DFT results

PET-OMat-S (machine-learned potential) run on Mn4NiIn5 (P4/mmm) finished: V/N = 17.1 Å³/atom
r²SCAN run on CrTiNbN3 (I4mm) (remark: not the ground state; doubtful) finished: V/N = 9.8 Å³/atom
GGA-PBEsol run on HfTi3Sn2 (P-3m1), P-3m1 ordered phase, 57% dissimilar pairs finished: V/N = 18.4 Å³/atom
GGA-PBEsol run on In8As3Sb5 (C222) finished: V/N = 25.1 Å³/atom
BEEF-vdW run on Hf2Zr2O (P4/mmm) finished: V/N = 18.7 Å³/atom
r²SCAN run on PdAgCu3 (C2/c) finished: V/N = 13.3 Å³/atom
SevenNet-l3i5 (machine-learned potential) run on CrIr3 (P63/mmc) finished: V/N = 13.8 Å³/atom
LAK run on Ti4AlSnC2 (P-6m2) finished: V/N = 14.7 Å³/atom
HSE run on Mg2C3 (Pnnm), +2% (001) biaxial strain finished: V/N = 12.8 Å³/atom
GGA-PBEsol run on Y2Au2ZnHg2 (P1) finished: V/N = 20.9 Å³/atom
PET-OMat-S (machine-learned potential) run on MgSc5Ni3Ag3 (Imm2) finished: V/N = 17.9 Å³/atom
r²SCAN run on BaSn2Te3 (P-3m1), P-3m1 ordered phase, 33% dissimilar pairs finished: V/N = 36.3 Å³/atom
GGA-PBEsol run on Ti4Co2AgIn4 (P2/m), +2.4% biaxial strain in the (001) plane finished: V/N = 17.6 Å³/atom
PET-OMat-S+D3(BJ) (machine-learned potential) run on O (P41212), pressurized to 6 GPa finished: V/N = 12.7 Å³/atom
SevenNet-l3i5+D3(BJ) (machine-learned potential) run on antiperovskite Ti3InN finished: V/N = 14.4 Å³/atom
SevenNet-l3i5 (machine-learned potential) run on La2GaTe (R-3m) (remark: doubtful: it relaxed to a cell whose proportions differ from the given one's by over 8%) finished: V/N = 33.5 Å³/atom
HSE12 run on TiTaNiAl5 (P4/mmm) (remark: doubtful) finished: V/N = 15.3 Å³/atom
r²SCAN run on Sn2Si5C6Ge (R3m) finished: V/N = 13.1 Å³/atom
rev-vdW-DF2 run on Au4Ga4Se7Te (P3m1) finished: V/N = 26.0 Å³/atom
WC run on RuAl2 (I4/mmm) finished: V/N = 13.8 Å³/atom
r²SCAN run on Au3NbTe4 (P-43m) finished: V/N = 30.9 Å³/atom
BEEF-vdW run on Sc4Sb3Se (Cmmm) finished: V/N = 24.6 Å³/atom
r²SCAN run on TaN (P63/mmc) (remark: doubtful) finished: V/N = 10.6 Å³/atom; vs measured: volume 9.89 Å³/atom (diffraction)
BEEF-vdW run on V6RuCo (Pm-3) finished: V/N = 13.1 Å³/atom
r²SCAN run on MgHgS2 (C2/c) finished: V/N = 22.1 Å³/atom
GGA-PBEsol run on Pt3CuSi6 (R-3m) finished: V/N = 15.6 Å³/atom
rVV10 run on COS (R3m) finished: V/N = 20.2 Å³/atom
PET-OMat-S+D3(BJ) (machine-learned potential) run on In3GaS4 (Cm) finished: V/N = 25.0 Å³/atom
PET-OMat-S (machine-learned potential) run on Mn6CN2 (P-31m), pressurized to 15 GPa finished: V/N = 9.0 Å³/atom
GGA-PBEsol run on Hg2Cd3Te5 (R3m), -1% (11-20) biaxial strain finished: V/N = 34.0 Å³/atom
HSE run on PbSnTe2 (P4/mmm) finished: V/N = 33.4 Å³/atom
rev-vdW-DF2 run on ScSb3S2Se2Te2 (Cm) finished: V/N = 27.8 Å³/atom